compound, space group, system, functional, remark, result, experiment
Cu2Si, P-62m, "(10-10) surface, 4.0 Å film", DFT (LDA), -, calculated band gap Eg 0.00 eV, -
Cu2HgS2Se2Sn, "C2, no. 5", "neutral vacant Hg site, 32-atom simulation cell, with respect to the elemental phases", DFT (r2SCAN), -, formation enthalpy 1.06 eV, -
ZnSnSb2, I-42d, "Cd substituting for Sn, 1 in 8", hybrid DFT (HSE06), -, calculated largest Eg near the Fermi energy 0.353 eV; calculated energy gap between occupied and unoccupied states 0.000 eV, undoped ZnSnSb2 (I-42d): band gap = 0.4 eV
CoPS (cobalt phosphosulphide), "P21/c, no. 14", "(100) facet, 10.7 Å slab", HISS, -, calculated band gap Eg 1.63 eV, "bulk CoPS (pyrite-type derivative, tetragonal): band gap = 0.4 eV (298 K)"
Re2SSeTe2, -, "As at the S position in a sheet, substituted fraction x = 1/6", DFT (r2SCAN), -, length of lattice vector a 6.780 Å; b-axis lattice constant 7.007 Å; distance between the outermost atomic planes 3.657 Å; average distance from the dopant site to its 3 nearest neighbors 2.497 Å; relative change in area per atom -0.366 %, -
Mg2O6PSb, "Cmcm, no. 63", -, hybrid DFT (HSE06), -, calculated band gap Eg 4.58 eV, -
CuGaZn3, "Cmcm, no. 63", "(110) facet, 8.1 Å slab", DFT (LDA), -, electron work function 4.51 eV, -
Bi3Sb3S4Te5, P1, "sheet, 2 layers", HSE06+D3, doubtful, electron affinity (EA) 4.19 eV, -
Rh5Te8, "P-3m1, no. 164", "Cl at the Te position (3-fold site), substituted fraction x = 1/16", DFT (r2SCAN), -, length of lattice vector a 7.909 Å; cell length c 5.653 Å; average distance from the dopant site to its 3 nearest neighbors 2.589 Å; volumetric strain based on volume per atom 0.051 %, -
GaIn2NSb2, "P3m1, no. 156", -, DFT (r2SCAN), -, mean atomic volume 26.0 Å^3/atom, -
marrite (AgAsPbS3), -, "(001) facet, 3.6 Å slab", DFT-PBEsol, -, valence band maximum below the vacuum level 5.10 eV, -
FeTaNbO6, Cm, -, DFT-PBEsol, -, calculated band gap Eg 0.00 eV, -
AlIrTh, "P31m, no. 157", "Ni at the Ir position (next to 3 Al and 6 Th), substituted fraction x = 1/9", r2SCAN+rVV10, -, electronic density of states near the Fermi level (within about 0.4 eV) 0.578 states/eV per atom, -
Sr3Bi2 (tristrontium dibismuthide), "R-3c, no. 167", "(0001) facet, 10.8 Å slab", hybrid DFT (HSE06), -, γ_surf 0.44 J m⁻², -
Zr2TiSn, P4/mmm, "Hf substituting for Zr, 1 in 16", hybrid DFT (HSE06), doubtful: it includes the strain energy of another functional's geometry, substitution energy 0.17 eV, -
Hf4N4O6TiZr, "Cm, no. 8", -, MACE-MPA-0+D3(BJ) (machine-learned potential), -, E_form -2.81 eV per atom, -